When rhombohedral Pt2PdGe4 (11-20) (No. 166) (9.9 Å thick layer) is calculated with r2SCAN+SOC (remark: doubtful: it includes the strain energy of another functional's geometry), the surface formation energy is 1.0 J m⁻².

When V_Pb^{0} (next to 6 Se) in trigonal Pb3Se2Te (No. 164) (supercell of 24 atoms) is calculated with r2SCAN, the mean outward displacement of first-shell atoms from the defect site is 0.119 Å and the maximum displacement of a host atom from its unrelaxed position is 0.120 Å.

We ran LDA on tetragonal Sc4GeSe3 (No. 139) and found that its electronic DOS in a window of about ±0.4 eV centered on the Fermi energy is 0.440 states/eV per atom.

When a sheet of monoclinic Hf2ZrTaSe8 (No. 6) (2 layers thick) is calculated with HSE06+D3(BJ) (remark: doubtful), the vacuum work function is 5.1 eV.

When tetragonal Mg2Si (100) (No. 129) (4.1 Å thick layer) is calculated with sX-LDA (remark: doubtful), the calculated energy gap is 0.2 eV. In experiments on bulk Mg2Si (Fm-3m), the band gap is 0.77 eV (extrapolated to 0 K).

When tetragonal SrCu2As2 (No. 129) is calculated with HSE06, the electronic DOS in a window of about ±0.2 eV centered on the Fermi energy is 0.281 states/eV per atom.

When a neutral Ge interstitial in Sn3Ge7Si6 (R3m) (48-atom cell, from the pure elements) is calculated with optB86b-vdW (remark: doubtful: it includes the strain energy of another functional's geometry), the defect formation energy is 2.1 eV.

When hexagonal PbCdSe2 (No. 186) is calculated with HSE06@PBE, the calculated energy gap is 1.6 eV.

When V_Te^{0} (site 6 of 6) in trigonal CdHgZnTe3 (No. 156) (36-atom cell, μi = μi(pure element)) is calculated with vdW-DF-cx (remark: doubtful: it includes the strain energy of another functional's geometry), the defect formation energy is 2.2 eV.

When V_Y^{0} (site 2 of 3) in tetragonal Y5RhAu4 (No. 123) (40-atom cell, μi = μi(pure element)) is calculated with r2SCAN (remark: doubtful), the defect formation energy is 2.4 eV.

When orthorhombic Au8Ag3Al2 (No. 65) is calculated with TM, the electronic DOS in a window of about ±0.4 eV centered on the Fermi energy is 0.315 states/eV per atom.

We ran HSE12s on hexagonal CaCu2Si (No. 194) (remark: doubtful) and found that its electronic DOS in a window of about ±0.4 eV centered on the Fermi energy is 0.244 states/eV per atom.

When monoclinic Ba3Ga2Si4 (001) (No. 12) (8.8 Å thick layer) is calculated with r2SCAN, the vacuum work function is 3.4 eV.

When IrCo (R3m) is calculated with PBEsol (remark: not the ground state), the electronic DOS in a window of about ±0.4 eV centered on the Fermi energy is 1.254 states/eV per atom, the spin polarization near EF is -17.37 % and the largest local magnetic moment (spin contribution) is 1.695 Bohr magnetons.

When a neutral Na vacancy (site 1 of 2) in KNa2ScI6 (R3) (30-atom cell) is calculated with r2SCAN, the mean outward displacement of first-shell atoms from the defect site is 0.022 Å and the maximum displacement of a host atom from its unrelaxed position is 2.364 Å.

We ran PBEsol on orthorhombic Ba3MgGe2 (010) (No. 72) (23.0 Å thick layer) and found that its vacuum work function is 2.0 eV.

When the (110) surface of Zr2AuAg (P4mm) (4.9 Å film) is calculated with PBEsol, the surface formation energy is 1.6 J m⁻².

We ran r2SCAN on the (110) surface of Mg2STe (I-42d) (6.4 Å film) and found that its ionization potential is 5.9 eV.

When hexagonal W6Co3NiAl6 (No. 174) is calculated with SOGGA (remark: doubtful: it includes the strain energy of another functional's geometry), the mixing energy relative to W3Co2Al3 and W3Ni2Al3 in the P-62m structure is 0.157 meV/atom.

We ran PBEsol on In substituting for Al (next to 12 Ti) in Ti8Al3 (C2/m) (1 in 9) and found that its electronic DOS in a window of about ±0.4 eV centered on the Fermi energy is 1.072 states/eV per atom.

We ran HSE06 on tetragonal MgLaYAg (110) (No. 99) (7.9 Å thick layer) and found that its vacuum work function is 3.2 eV.

When the (110) surface of HfZrGa2 (I41md) (4.1 Å film) is calculated with PBEsol, the electronic DOS in a window of about ±0.2 eV centered on the Fermi energy is 1.092 states/eV per atom.

When rhombohedral Ge4P5N3 (No. 146) is calculated with r2SCAN (remark: doubtful: the cell and its end members may not have kept one structure), the mixing energy relative to GeN2 and GeP2 in the Pa-3 structure is 155.5 meV/atom.

When the (001) surface of CsRb4I5 (Immm) (13.0 Å film) is calculated with HSE06, the ionization potential is 5.8 eV.